DFT results

Sr2RuRhSi2 (P-4m2) by r²SCAN → magnetic polarization J 0.047 T, spin polarization at the Fermi level 23 %
Ca1 O8 Si3 Zn1 (P-1, triclinic) by r²SCAN → V/N 13.0 Å3/atom [measured: volume 12.99 Å³/atom (293 K, diffraction)]
Eu1 F6 Mo1 (R-3, rhombohedral) by r2SCAN+U → occupation n_5d per Eu atom 0.8, band center ε_5d − E_F of occupied Eu states -5.15 eV, occupation n_4f per Eu atom 6.3, band center ε_4f − E_F of occupied Eu states -1.10 eV, occupation n_4d per Mo atom 3.7, band center ε_4d − E_F of occupied Mo states -2.96 eV
Co1 Sc1 Sn3 (Cmmm, orthorhombic) by r²SCAN → Bader partial charge averaged over Sc sites 1.54 e, Bader partial charge averaged over Co sites -0.75 e, Bader partial charge averaged over Sn sites -0.26 e
Bi1 Pt7 (Fm-3m, cubic) by r²SCAN → principal component of the electric field gradient at the bismuth site 0.00 ×10²¹ V/m²
Fe1 V1 Zr1 (Imma, orthorhombic) by r²SCAN → stiffness coefficient c11 216 GPa, stiffness coefficient c12 57.9 GPa, stiffness coefficient c13 89.0 GPa, stiffness coefficient c22 244 GPa, stiffness coefficient c23 83.4 GPa, stiffness coefficient c33 173 GPa
Y2CuSe (Cmcm) by r²SCAN → CIELAB lightness L* 71, color coordinate a* 6, b* coordinate in CIELAB colour space 21, C* 22
B3 H12 K1 Sr1 (Pna2_1, orthorhombic) by r²SCAN → electron band mass 1.90 m_0
Ba1 Rh6 Sb3 Si1 (P-6m2, hexagonal) by r²SCAN → total DOS at the Fermi energy calculated with SOC 0.36 per eV per atom
Co5 Ga1 Sc5 (Cmcm, orthorhombic) by r²SCAN → magnetization M 0.00 Bohr magnetons per atom
Ni1 Sn1 Zr2 (P2_1/m, monoclinic) by r²SCAN → occupation n_5p per Sn atom 3.2, band center ε_5p − E_F of occupied Sn states -2.69 eV
Al3 La2 Sn1 (Pmm2, orthorhombic) by r²SCAN → Bader partial charge averaged over La sites 1.37 e, Bader partial charge averaged over Al sites -0.24 e, Bader partial charge averaged over Sn sites -2.02 e
Ni1 O6 Ru1 Te1 (P-31c, trigonal) by r2SCAN+U → O quadrupolar coupling constant C_Q (absolute value) 6.98 MHz, frequency of the uppermost O NQR line 1.96 MHz
Hf1 Ir1 Mg1 Pt1 (F-43m, cubic) by r²SCAN → CIELAB lightness L* 71, color coordinate a* 15, b* coordinate in CIELAB colour space 11, C* 18
SrZnGa3 (I-4m2) by r²SCAN → stiffness coefficient c11 106 GPa, stiffness coefficient c12 27.0 GPa, stiffness coefficient c13 39.2 GPa, stiffness coefficient c33 115 GPa, stiffness coefficient c44 43.7 GPa, stiffness coefficient c66 37.9 GPa
IrPt3Ge4 (Pm) by r²SCAN → average imaginary part of the interband relative permittivity (800–2500 nm) 20